Compound, Symmetry, System, experiment, Theory, Remark, Formation energy [eV/atom]
LaYTa2O8, C2, -, -, GGA-PBEsol, -, -3.34
SnAsTe3, R3m, -, -, r2SCAN+rVV10, -, -0.09
Sb6Se4Te5, C2/m, "free-standing 2D crystal, 1 monolayer", -, PBEsol+D3(BJ), doubtful: it includes the strain energy of another functional's geometry, -0.03
Ti3MoN2, C2/m, -, -, PET-MAD-S 1.6 (machine-learned potential), -, -1.23
Ba2Rh2Zn, R-3m, -, -, DFT-LDA, doubtful: it includes the strain energy of another functional's geometry, -0.15
hexagonal Ta2N, P-31m, -, "formation enthalpy -270.7 kJ/mol, or -0.9352 eV/atom (298.15 K, combustion bomb calorimetry)", r2SCAN+SOC, doubtful: it includes the strain energy of another functional's geometry, -1.03
Co6HfGe4, P-6m2, -, -, WC, doubtful: it includes the strain energy of another functional's geometry, -0.30
Pd3PtGe2, C2/c, -, -, SevenNet-0 (machine-learned potential), -, -0.48
Rb3KZn2Pb2, Pm, -, -, PET-OMat-S (machine-learned potential), -, -0.12
ZrTiGeSi3, C2, -, -, r2SCAN+rVV10, doubtful: it includes the strain energy of another functional's geometry, -0.49
Ag4ZnIn2, C2/m, -, -, PET-OMat-S (machine-learned potential), -, -0.01
MoRhPt, I4mm, -, -, MACE-MPA-0 (machine-learned potential), -, -0.27
K2NiO2, I4/mmm, -, -, r2SCAN+rVV10, -, -1.35
Mo5Se9Te, Cm, -, -, DFT-LDA, doubtful: it includes the strain energy of another functional's geometry, -0.63
Sn5S6, C2/m, -, -, SOGGA, doubtful: it includes the strain energy of another functional's geometry, -0.42
SnAu2F8, P-1, -, -, SevenNet-l3i5+D3(BJ) (machine-learned potential), -, -1.57
TiMnIrSn, F-43m, -, -, PET-OMat-S (machine-learned potential), -, -0.42
BaSr, P-3m1, -, -, GGA-PBEsol, -, 0.01
BaCaSnAs2, Cmc2_1, -, -, GGA-PBEsol, -, -0.88
Ti2Se5S, Pm, -, -, r2SCAN+D3(BJ), -, -1.01
CsLaTe2, R3m, -, -, r2SCAN meta-GGA, -, -1.76
Ni12AlAgCu2, P-1, -, -, HSE06 hybrid DFT, doubtful: it includes the strain energy of another functional's geometry, -0.06
Ti2Co3Ni4Al5, P4mm, -, -, GGA-PBEsol, -, -0.58
BaGa4Al3, P4/mmm, -, -, r2SCAN meta-GGA, -, -0.26